Calculated properties

According to rVV10, 1T-VS2 (space group P-3m1) has a lattice parameter a of 3.243 Å and a c of 5.819 Å. When it is measured, a = 3.231, c = 5.709 Å (powder, 5 K, synchrotron X-ray diffraction).
According to PBEsol, MoPd6Al (space group P4/mmm) has a lattice parameter a of 3.857 Å and a c of 7.756 Å.
At the r²SCAN level, Zr10In3Bi3 (space group P-62m) shows a lattice parameter a of 8.600 Å and a c of 5.830 Å.
According to HSE06, an As-for-N substitution (As_{N}) (site 1 of 4) in Ba2TaN3 (space group C2/c) (on 1 of 12 sublattice sites) has a lattice parameter a of 6.562 Å, a length of lattice vector b of 11.71 Å, a c of 13.62 Å, an average distance from the dopant site to its 2 nearest neighbors of 2.466 Å and a change in average atomic volume of 7.742 %.
According to r²SCAN, SrLaGa2 (space group P21/m) has a lattice parameter a of 6.355 Å, a length of lattice vector b of 4.365 Å, a c of 9.096 Å, a ρ_calc of 5.125 g/cm3, an average nearest-neighbor distance ⟨dNN⟩ of 2.970 Å and a ∠(a, c) of the conventional cell of 110.0 degrees.
According to r²SCAN, LaRuIrP2 (space group P4/nmm) has a lattice parameter a of 4.226 Å, a c of 9.507 Å, a ρ_calc of 9.667 g/cm3, an average nearest-neighbor distance ⟨dNN⟩ of 2.536 Å and a shortest interatomic distance of 2.365 Å.
At the r²SCAN level, HfNbCoSi2 (space group C2/m) shows a lattice parameter a of 9.624 Å, a length of lattice vector b of 3.817 Å and a c of 9.189 Å.
According to r²SCAN, CrTi2TaN4 (space group P2/m) has a lattice parameter a of 5.216 Å, a length of lattice vector b of 3.025 Å, a c of 5.237 Å, a ρ_calc of 8.199 g/cm3, an average nearest-neighbor distance ⟨dNN⟩ of 2.118 Å and an average nearest-neighbor distance around Ta (CN = 6) of 2.152 Å.
At the r²SCAN level, a Co-for-Si substitution (Co_{Si}) (site 3 of 7) in Ge5Si7 (space group Pmm2) (on 1 of 28 sublattice sites) shows a lattice parameter a of 3.906 Å, a length of lattice vector b of 3.917 Å, a c of 16.50 Å, an average distance from the dopant site to its 4 nearest neighbors of 2.321 Å and a change in average atomic volume of -0.424 %.
According to r²SCAN+rVV10, a Ti-for-Mo substitution (Ti_{Mo}) (site 1 of 3) in Mo3VS3Se5 (space group P3m1) (on 1 of 9 sublattice sites) has a lattice parameter a of 3.278 Å, a c of 25.34 Å, an average distance from the dopant site to its 6 nearest neighbors of 2.485 Å and a change in average atomic volume of 0.510 %.
At the HSE06 level, a Ge-for-Si substitution (Ge_{Si}) in gamma-yttrium pyrosilicate (on 1 of 8 sublattice sites) shows a lattice parameter a of 4.738 Å, a length of lattice vector b of 10.84 Å, a c of 5.603 Å, an average distance from the dopant site to its 4 nearest neighbors of 1.736 Å and a change in average atomic volume of 0.903 %.
According to r²SCAN, HfVGa (space group Imma) has a lattice parameter a of 4.999 Å, a length of lattice vector b of 5.264 Å and a c of 7.477 Å.
According to r²SCAN, a Cd-for-In substitution (Cd_{In}) (next to 3 Ag and 9 In) in Ag3In4Sn (space group P3m1) (on 1 of 16 sublattice sites) (remark: doubtful: the cells may differ in a second way, such as a distortion that only some of them made, so their differences needn't come from the stated change) has a lattice parameter a of 3.172 Å, a c of 20.94 Å, an average distance from the dopant site to its 12 nearest neighbors of 3.161 Å and a change in average atomic volume of -0.305 %.
According to r²SCAN, NiSeO4 (nickel selenate) (space group Cmcm) has a lattice parameter a of 5.422 Å, a length of lattice vector b of 8.136 Å and a c of 6.303 Å. Experiment gives it a = 5.406, b = 8.095, c = 6.351 Å (diffraction, on the paper's own axes).
According to r²SCAN, LiNbO2 (lithium niobite) (space group P63/mmc) has a lattice parameter a of 2.903 Å and a c of 10.44 Å. Experimentally, it has a = 2.921, c = 10.459 Å (diffraction).
According to r²SCAN, Pt2Au3Ag2 (space group C2/m) has a lattice parameter a of 9.639 Å, a length of lattice vector b of 2.833 Å, a c of 8.626 Å, a ρ_calc of 16.97 g/cm3, an average nearest-neighbor distance ⟨dNN⟩ of 2.804 Å and a ∠(a, c) of the conventional cell of 96.16 degrees.
At the r²SCAN level, stannite Cu2ZnGeTe4 shows a lattice parameter a of 6.026 Å and a c of 11.98 Å. In the lab, it shows a = 5.977, c = 11.883 Å (stannite, 300 K).
At the r²SCAN level, Bi substituting for Si (site 1 of 3) in open-framework Si (Si24) (space group Cmcm) (1 in 60) shows a lattice parameter a of 3.863 Å, a length of lattice vector b of 10.75 Å, a c of 12.68 Å, an average distance from the dopant site to its 4 nearest neighbors of 2.661 Å and a change in average atomic volume of 1.107 %.
At the r²SCAN level, an In-for-Zr substitution (In_{Zr}) in Pb3Zr2TiO9 (space group Cm) (on 1 of 6 sublattice sites) shows a lattice parameter a of 5.721 Å, a length of lattice vector b of 17.17 Å, a c of 4.306 Å, an average distance from the dopant site to its 6 nearest neighbors of 2.172 Å and a change in average atomic volume of 0.510 %.
According to HSE06, Rb2BaCd2Se4 (space group C2/m) has a lattice parameter a of 17.39 Å, a length of lattice vector b of 4.490 Å, a c of 8.617 Å, a ρ_calc of 4.528 g/cm3, an average nearest-neighbor distance ⟨dNN⟩ of 2.922 Å and a ∠(a, c) of the conventional cell of 112.3 degrees.
At the r²SCAN level, Cr substituting for Cu in CuO (space group P42/mmc) (1 in 16) shows a lattice parameter a of 2.885 Å, a c of 5.181 Å, an average distance from the dopant site to its 4 nearest neighbors of 1.947 Å and a change in average atomic volume of 0.434 %.
According to r²SCAN, a Cd-for-In substitution (Cd_{In}) in YCo2In (space group Pmma) (on 1 of 8 sublattice sites) has a lattice parameter a of 4.975 Å, a length of lattice vector b of 4.003 Å, a c of 7.277 Å, an average distance from the dopant site to its 4 nearest neighbors of 2.842 Å and a change in average atomic volume of -0.157 %.
At the r²SCAN level, V substituting for Ga in chalcopyrite CuGaSe2 (space group I-42d) (1 in 8) shows a lattice parameter a of 5.609 Å, a c of 11.12 Å, an average distance from the dopant site to its 4 nearest neighbors of 2.443 Å and a change in average atomic volume of 0.115 %.
According to r²SCAN, a Hf-for-Sr substitution (Hf_{Sr}) (13-fold site) in Sr4In2N (space group I41/amd) (on 1 of 16 sublattice sites) has a lattice parameter a of 5.227 Å, a c of 29.88 Å, a mean shortest interatomic distance from the doping site of 1.947 Å and a change in average atomic volume of -3.023 %.
At the r²SCAN+rVV10 level, a Ga-for-Sn substitution (Ga_{Sn}) (site 1 of 3) in Sn3PtS4Se4 (space group P3m1) (on 1 of 9 sublattice sites) shows a lattice parameter a of 3.697 Å, a c of 23.10 Å, an average distance from the dopant site to its 6 nearest neighbors of 2.591 Å and a change in average atomic volume of -2.348 %.
At the r²SCAN level, AgBi3O4Br2 (space group Amm2) shows a lattice parameter a of 5.549 Å, a length of lattice vector b of 5.565 Å and a c of 12.65 Å.
At the r²SCAN level, Ga4GeSb2Te (space group I-42m) shows a lattice parameter a of 6.059 Å and a c of 12.08 Å.
According to PBEsol, a (110) slab of Ti3Co2Cu (approximately 8 Å thick) has a lattice parameter a of 4.175 Å, a length of lattice vector b of 8.989 Å, an average nearest-neighbor distance ⟨dNN⟩ of 2.445 Å and an out-of-plane distance between the outermost atoms of 6.375 Å.
At the r²SCAN level, Se substituting for In in wurtzite InN (space group P63mc) (1 in 24) shows a lattice parameter a of 3.562 Å, a c of 5.688 Å, an average distance from the dopant site to its 4 nearest neighbors of 2.100 Å and a change in average atomic volume of 0.235 %.
According to r²SCAN, a Zr-for-Ta substitution (Zr_{Ta}) in Ta2V2C3 (space group P-1) (on 1 of 10 sublattice sites) has a lattice parameter a of 3.074 Å, a length of lattice vector b of 5.210 Å, a c of 5.410 Å, an average distance from the dopant site to its 5 nearest neighbors of 2.270 Å and a change in average atomic volume of 0.904 %.
According to PBEsol, Sr3ScIn12 (space group P4/mmm) has a lattice parameter a of 4.696 Å and a c of 18.62 Å.
According to r²SCAN, a N-for-O substitution (N_{O}) in Ba2TiPbO6 (space group Fm-3m) (on 1 of 18 sublattice sites) has a lattice parameter a of 8.298 Å, an average distance from the dopant site to its 2 nearest neighbors of 2.113 Å and a change in average atomic volume of 0.734 %.